Computed values

compound, space group, system, functional, remark, result, experiment
CuTh2, -, "slab cut parallel to the (101) plane, about 9 Å thick, with Zn for the outermost Cu", PBEsol, -, average nearest-neighbor distance 2.946 angstrom; out-of-plane distance between the outermost atoms 7.080 angstrom; separation between a replacement atom and the closest atom in the rest of the thin film 3.009 angstrom, -
NiPtCoFe3, No. 156, -, PET-OMat-S (machine-learned potential), -, cell volume per atom 12.2 Å³ per atom, -
Sn4Ge2Se3Te3, No. 156, "neutral Te monovacancy (site 3 of 3), 36-atom cell, from the pure elements", PBE, doubtful: it includes the strain energy of another functional's geometry, formation energy 2.05 eV, -
MoWSe3Te, No. 156, "neutral Mo-on-Te antisite defect (next to 3 W), 36-atom cell, from the pure elements", MACE-MPA-0 (machine-learned potential), doubtful: it includes the strain energy of another functional's geometry, formation energy 2.44 eV, -
MgB2Si2, No. 14, "neutral Si monovacancy, 30-atom cell, from the pure elements", r2SCAN, -, formation energy 3.91 eV, -
Ta2NaKO6, No. 123, "substitutional W impurity at the Ta site, 1 in 6", PET-OMAD-S+D3(BJ) (machine-learned potential), -, substitutional energy 2.74 eV, -
ZrGeO4, No. 119, -, SevenNet-0 (machine-learned potential), -, cell volume per atom 13.0 Å³ per atom, ZrGeO4 (I41/a): volume 10.41 Å³/atom (diffraction)
PtTe2, P-3m1, -, optB88-vdW, -, N(E) within ~0.4 eV of E_F 0.380 states/eV per atom, -
Zn3TeO6, R3, "Fe substituting for Zn (site 1 of 3), 16.7% Fe", LAK, "doubtful: the moment doesn't fit the electron count, so bands are partly filled on this k-mesh", total spin moment per cell 4.106 μ_B; highest spin magnetic moment among all atomic sites 3.916 μ_B, -
HfZrO4, I-4m2, -, PBE, -, lattice parameter a 4.018 angstrom; lattice constant c 10.68 angstrom; calculated density 6.428 g/cm^3; average nearest-neighbor distance 2.075 angstrom; average distance between Hf and its 6 nearest neighbours 2.091 angstrom, -
HfMoN2, P-6m2, "(11-20) surface, 10.8 Å film", LDA, doubtful: it includes the strain energy of another functional's geometry, surface energy 1.84 J/m^2, -
TiHf3C2N2, No. 99, "substitutional S impurity at the N site (next to 2 Hf and 4 Ti), 1 in 8", PW91, doubtful: it includes the strain energy of another functional's geometry, substitutional energy 1.21 eV, -
ZrTiSi2, Pmn21, "(100) surface, 5.6 Å film", rev-vdW-DF2, doubtful: it includes the strain energy of another functional's geometry, surface energy 2.05 J/m^2, -
rhombohedral BN, -, "atomically thin sheet, 2 layers", rev-vdW-DF2, doubtful, CBM depth below vacuum 1.52 eV, "BN (cubic, F-43m): electron affinity -0.3 eV"
Ga2S2Te, No. 109, -, PET-MAD-S 1.6 (machine-learned potential), -, cell volume per atom 25.9 Å³ per atom, -
TeSeO6, No. 14, -, PBE+D3(BJ), doubtful: it includes the strain energy of another functional's geometry, formation energy from the elements -0.37 eV/atom, -